Computed values

formula	symmetry	method	result	experiment
BaZrSe₃	Cmc2₁, no. 36	r2SCAN+rVV10	total magnetic moment per atom 0.00 Bohr magnetons per atom	-
CeSc2Si2H	I4/mmm	r2SCAN meta-GGA	crystal density 4.37 g/cc; energy relative to competing phases 70 meV/atom; cohesive energy of the solid 4.69 eV/atom; DOS at EF 1.01 per eV per atom	-
Cu3Au-type Mn₃Ge	-	r2SCAN meta-GGA	largest atomic magnetic moment 3.51 μ_B; net magnetization 0.00 T; magnitude of the spin polarization at the Fermi level 0.0 %; lowest energy among non-FM spin configurations, referenced to FM -115 meV per magnetic atom	ordered moment = 0.87 μB (powder, for Mn, saturation magnetisation per Mn); Mn3Ge (D0_22, I4/mmm): saturation magnetisation = 0.09 T (298 K)
CaBe₂Se₃	Cmc2₁, no. 36	r2SCAN+rVV10	V/N 21.3 Å^3/atom	-